Task: estimate the DFT (LDA) result for Pb3Sn2Se2S3 (C2/m).
Answer: ΔE_mix vs. C2/m Pb3Sn2S5 and C2/m Pb3Sn2Se5 6.311 meV/atom

Q: What does PBE+D3(BJ) give for CuTeBr (Fddd)?
A: The V/N is 26.2 Å3/atom.

Q: What does PBE+D3(BJ) give for a 2D sheet of CrCo3O8 (R-3m) (1 ML) (remark: doubtful: differences from other cells or methods may come from unequal k-meshes, smearings or other settings)?
A: The degree of spin polarisation around E_F is -28.75 %.

Task: estimate the DFT (LDA) result for TaN (11-20) (P-6m2) (8.7 Å thin film).
Answer: surface energy 3.65 J/m²

Q: What does DFT-PBE give for γ-MoC (P-6m2)?
A: The V/N is 10.4 Å3/atom.

Q: What does LAK give for Sn_Al (site 1 of 3) in ordered Ga0.5Al1.5O3 (R3) (1-in-12 replacement)?
A: The theoretical largest energy gap near the Fermi level is 3.963 eV and the theoretical E_gap (HOMO-LUMO) is 0.472 eV.
As measured, Ga0.5Al1.5O3 (alloy, R-3c) has a band gap of 7.88 eV (film, XPS energy-loss onset).

Task: estimate the rev-vdW-DF2 result for S_i^{0} in PbCdSSe (R3m) (relative to the pure elements, supercell of 28 atoms).
Answer: energy of formation 0.97 eV

Task: estimate the DFT-PBE result for zinc-blende InP (110) (4.2 Å thin film).
Answer: ionisation energy 5.35 eV
Measurements on it find an ionisation energy of 5.85 eV ((110) face, photoemission).

Task: estimate the DFT-PBE result for AlInGa4N6 (Cm).
Answer: density ρ 5.722 g/cc, mean nearest-neighbour distance 1.954 Å, unit cell dimension a 5.652 Å, cell parameter along the b axis 9.785 Å, lattice constant c 5.297 Å and lattice angle β of the conventional cell 90.06 deg

Q: What does PET-OMat-S (machine-learned potential) give for FeCo3Ni4B4 (Amm2)?
A: The V/N is 8.7 Å3/atom.

Q: What does PBE+U give for FeGa2F9 (P-3m1)?
A: The maximum site-projected spin moment is 4.364 Bohr magnetons.

Task: estimate the DFT-PBE result for CoAu (110) (P4/mmm) (5.9 Å thin film).
Answer: mean nearest-neighbour distance 2.671 Å, film thickness t from the outermost nuclear positions 4.097 Å and separation of the closest pair of atoms 2.627 Å